According to r²SCAN+rVV10, Ti6CCl12 (R-3) has a mean atomic volume of 19.8 Å^3/atom. Measurements on BAsO4 (I-4) find a volume of 11.26 Å³/atom (diffraction). According to r2SCAN, cristobalite-type boron arsenate has a mean atomic volume of 11.4 Å^3/atom. According to r²SCAN+rVV10, rhombohedral CsNaBC3 (R-3m) has a mean atomic volume of 31.6 Å^3/atom. At the PBE level, tetragonal ScInSn (I4_1/amd) shows a mean atomic volume of 23.4 Å^3/atom. According to r2SCAN, tetragonal SrSm2S2F4 (I4/mmm) has a mean atomic volume of 16.8 Å^3/atom. At the r²SCAN+rVV10 level, orthorhombic ordered ZrTa0.5Nb0.5 (Immm) shows a mean atomic volume of 19.9 Å^3/atom. When KH3F4 (R-3c) is measured, the volume is 11.86 Å³/atom (diffraction). According to r2SCAN, rhombohedral KH3F4 (R3) has a mean atomic volume of 13.5 Å^3/atom. At the r2SCAN level, rhombohedral EuZnAsF (R-3m) shows a mean atomic volume of 19.7 Å^3/atom. According to r²SCAN+rVV10, hexagonal AgNbTe2 (P6_3mc) has a mean atomic volume of 24.8 Å^3/atom. According to r2SCAN, LaIrSn (P-62m) has a mean atomic volume of 23.1 Å^3/atom. According to r2SCAN, triclinic Sr3H2(BH4)2F2 (P-1) has a mean atomic volume of 11.0 Å^3/atom. In experiments on MgTe (P63mc), the volume is 32.42 Å³/atom (diffraction). According to r²SCAN+rVV10, NiAs-type MgTe (P63/mmc) has a mean atomic volume of 26.0 Å^3/atom. At the r2SCAN level, KNaGdNbO5 (P4/nmm) shows a mean atomic volume of 14.6 Å^3/atom. At the r2SCAN level, monoclinic Ba3Ir2Ga2 (C2/m) shows a mean atomic volume of 29.2 Å^3/atom. Measurements on Na2S (Fm-3m) find a volume of 23.39 Å³/atom (diffraction). At the r2SCAN level, hexagonal disodium sulfide (Na2S) (P6_3/mmc) shows a mean atomic volume of 20.1 Å^3/atom. At the r2SCAN level, orthorhombic PdAgAu (Imm2) shows a mean atomic volume of 16.5 Å^3/atom. According to r2SCAN, monoclinic PdAsP (Cc) has a mean atomic volume of 18.4 Å^3/atom. In experiments on SiO2 (P3121), the volume is 12.58 Å³/atom (diffraction). According to r2SCAN, pure-silica chabazite (silicon dioxide) has a mean atomic volume of 22.0 Å^3/atom. At the r²SCAN+rVV10 level, monoclinic Cs2Cu(SH)S (C2/m) shows a mean atomic volume of 27.9 Å^3/atom. At the r2SCAN level, monoclinic GaAlO3 shows a mean atomic volume of 9.8 Å^3/atom. As measured, CaAuBi (F-43m) has a volume of 26.80 Å³/atom (diffraction). According to r2SCAN, CaAuBi (F-43m) has a mean atomic volume of 27.4 Å^3/atom. According to r2SCAN, cubic Ba2PtAg (Fm-3m) has a mean atomic volume of 30.1 Å^3/atom. At the r2SCAN level, rhombohedral Sr3YScO6 (R-3c) shows a mean atomic volume of 14.9 Å^3/atom. At the r2SCAN level, tetragonal BaPbP (P4/nmm) shows a mean atomic volume of 33.9 Å^3/atom.